Computed values

| compound | symmetry | case | expt. | theory | remark | result |
|---|---|---|---|---|---|---|
| Sb₂Te₃ | - | two-dimensional crystal, uniaxial ε = +1.6% along the shortest lattice translation | - | LDA | - | strain energy Es 1.532 meV/atom; in-plane uniaxial stress (+ tensile, − compressive) 0.983 N/m |
| stannite-type Cu₂GeHgS₄ | - | +2.25% [110] uniaxial strain | - | r²SCAN | - | mean transverse strain ε_trans -0.729 % |
| HfO₈Ti₂Zr | Pm, #6 | +3% [010] uniaxial strain | - | PBEsol | - | a-axis lattice constant 5.623 Å; b 3.453 Å; c-axis lattice parameter 7.148 Å; crystal density 6.326 g/cm^3; ⟨dNN⟩ 1.959 Å; minimum first-shell distance around O 1.871 Å |
| NaNbO₃ | Pm, #6 | - | NaNbO3 (orthorhombic, Pbcm): density 4.55 g/cm³ | PBEsol | - | crystal density 4.404 g/cm^3; ⟨dNN⟩ 2.013 Å; a-axis lattice constant 3.947 Å; b 3.911 Å; c-axis lattice parameter 4.003 Å; interaxial angle β in the conventional cell 90.46 degrees |
| KLaTe₂ | R3̄m, #166 | -2% [11̄00] uniaxial strain | unstrained KLaTe2 (R-3m): a = 4.666, c = 24.411 Å (diffraction) | PBEsol | - | c-axis lattice parameter 24.34 Å; crystal density 4.829 g/cm^3; ⟨dNN⟩ 3.266 Å; minimum first-shell distance around K 3.493 Å; maximum distance from K to its first-shell neighbors 3.505 Å; mean transverse strain ε_trans 0.616 % |
| CdPb₃Se₆Sn₂ | Cmmm, #65 | at the lattice parameters of Pb₃CdSn₂S₆ | - | PBEsol | doubtful | average DOS within approximately ±0.4 eV of the Fermi level 0.108 states/eV per atom |
| LiAgH2O2 | Pma2 | - | - | PBEsol | - | me* 1.08 m₀ |
| Fe | Fm3̄m, #225 | - | Fe (856-layer polytype, Im-3m): Debye temperature 455 K (calorimetric, from temperature where cv = 2.856R); Fe (Im-3m): Poisson's ratio 0.293 (293 K, soft), longitudinal speed of sound 5.84 km/s, transverse speed of sound 3.11 km/s (polycrystal, 300 K) | revPBE | doubtful | C44 248.6 GPa; Poisson's ratio (Voigt–Reuss–Hill average) 0.243; polycrystalline P-wave velocity 7.586 km/s; transverse wave speed cT in a polycrystalline solid 4.421 km/s; Debye temperature derived from elastic moduli 670.5 K |